First-principles data

Formula  Symmetry  Functional  Volume per atom [Å^3/atom]  experimental value
langasite-type STGS  -  hybrid DFT (HSE06)  13  volume 13.15 Å³/atom (diffraction)
Na<sub>8</sub>Mg<sub>9</sub>Al<sub>6</sub>SiP<sub>16</sub>  P1, triclinic  HSEsol  20  -
RbY2Te3  P63/mmc  r2SCAN+rVV10  34  -
OsTe15O48  R-3  DFT (r2SCAN)  12  -
cesium cobalt germanide CsCo<sub>20</sub>Ge<sub>6</sub>  P-3m1, trigonal  DFT (r2SCAN)  14  -
barium aluminum tantalate  Fm-3m, cubic  HSEsol  12  -
Ba<sub>4</sub>B<sub>11</sub>O<sub>20</sub>F  Cmc2<sub>1</sub>, orthorhombic  DFT (r2SCAN)  12  volume 12.04 Å³/atom (296 K, diffraction)
ThMgCu intermetallic  P-62m, hexagonal  DFT (r2SCAN)  22  -
HfFe<sub>2</sub>Co<sub>3</sub> intermetallic  P-3m1, trigonal  DFT (r2SCAN)  13  -
NaLiMg<sub>4</sub>Ga<sub>2</sub>Te<sub>8</sub>  P-42m, tetragonal  r2SCAN+rVV10  33  -
lutetium yttrium germanide Lu<sub>3</sub>Y<sub>2</sub>Ge<sub>3</sub>  P6<sub>3</sub>/mcm, hexagonal  DFT (r2SCAN)  24  -
Pr2NiZn  P21/m  DFT (r2SCAN)  24  -
Cu<sub>2</sub>MgSiTeSe<sub>3</sub>  Cm, monoclinic  DFT (r2SCAN)  23  -
Ba6HfSn5O18  P-3m1  hybrid DFT (HSE06)  14  -
orthorhombic chrome carbide  -  DFT (r2SCAN)  9  volume 8.98 Å³/atom (diffraction)
NiRuGa<sub>2</sub> intermetallic  Fm-3m, cubic  DFT (r2SCAN)  13  -
tantalum cobalt silicide TaCoSi  Pnma, orthorhombic  DFT (PBEsol)  13  -
cobalt vanadium oxide CoVO<sub>4</sub>  C2/m, monoclinic  r2SCAN+U  11  -
rhenium mercury phosphide ReHg<sub>7</sub>P<sub>16</sub>  Amm2, orthorhombic  r2SCAN+rVV10  21  -
titanium tantalum silicide Ti<sub>2</sub>TaSi<sub>2</sub>  P4/mbm, tetragonal  DFT (r2SCAN)  15  -
sodium platinum boride Na<sub>2</sub>Pt<sub>2</sub>B  P4/mbm, tetragonal  DFT (r2SCAN)  16  -
tuite (tricalcium phosphate)  -  hybrid DFT (HSE06)  11  volume 11.42 Å³/atom (diffraction)
Nb2CSe2  R-3m  r2SCAN+rVV10  17  -
hafnium oxide  P4<sub>2</sub>/nmc, tetragonal  DFT (r2SCAN)  11  HfO2 (P21/c): volume 11.53 Å³/atom (diffraction)
PdH<sub>2</sub>S<sub>4</sub>  C2/m, monoclinic  r2SCAN+rVV10  17  -
Ta<sub>2</sub>CSe  P4/nmm, tetragonal  DFT (r2SCAN)  16  -
GeTa<sub>2</sub>O<sub>6</sub>  Cc, monoclinic  DFT (r2SCAN)  13  -
copper nickel vanadium oxide CuNiVO<sub>4</sub>  P4<sub>1</sub>22, tetragonal  r2SCAN+U  10  -
copper molybdenum oxide CuMo<sub>2</sub>O<sub>6</sub>  P-1, triclinic  r2SCAN+U  14  -
Sr5NiBi2  Pbam  r2SCAN+rVV10  35  -
CsAgHg<sub>2</sub>Si<sub>2</sub>Te<sub>6</sub>  P-1, triclinic  r2SCAN+rVV10  36  -
lithium copper telluride Li<sub>5</sub>Cu<sub>3</sub>Te<sub>4</sub>  P-43m, cubic  r2SCAN+rVV10  19  -